monoclinic ZrO2 (space group P21/c) by HSE06 -> calculated lowest direct bandgap 5.22 eV; vs observed: smallest direct gap 5.3 eV (monoclinic, electron energy loss spectroscopy)
HgTe2O5 (space group P21) by r²SCAN+rVV10 -> calculated lowest direct bandgap 2.68 eV
KSO2Cl (space group P21) by HSE06 -> calculated lowest direct bandgap 4.52 eV
Sm3CuSnS7 (space group P63) by HSE06 (remark: 4f levels left out) -> calculated lowest direct bandgap 2.65 eV
Ra2SrCl6 (space group P-6) by r²SCAN+rVV10 -> calculated lowest direct bandgap 5.27 eV
SbTeI (space group Pnma) by HSE06+D3 -> calculated lowest direct bandgap 1.60 eV, density 6.38 g cm⁻³, energy relative to competing phases -27 meV atom⁻¹; vs observed: density 5.96 g/cm³ (298 K, X-ray)
Ba5Te4I6 (space group P4/n) by HSE06 -> calculated lowest direct bandgap 1.06 eV
Sr2CaSi3P6 (space group I-42d) by HSE06 -> calculated lowest direct bandgap 1.94 eV
LiBe3AlS5 (space group C2221) by r²SCAN -> calculated lowest direct bandgap 3.65 eV
HgBeS2 (space group I-42d) by HSE06 -> calculated lowest direct bandgap 2.49 eV
KCd2AlO4 (space group I-42m) by r²SCAN -> calculated lowest direct bandgap 2.03 eV
PbSb2O4 (space group C2/m) by HSE06 -> calculated lowest direct bandgap 3.37 eV
Bi2TiO5 (space group Cmc21) by HSE06 -> calculated lowest direct bandgap 3.88 eV
YSbSiO6 (space group P312) by HSE06 -> calculated lowest direct bandgap 6.26 eV, density 5.37 g cm⁻³, energy relative to competing phases 54 meV atom⁻¹
KB2F7 (space group C2) by r²SCAN -> calculated lowest direct bandgap 9.33 eV
NbSe2S2 (space group P-1) by r²SCAN+rVV10 -> calculated lowest direct bandgap 0.85 eV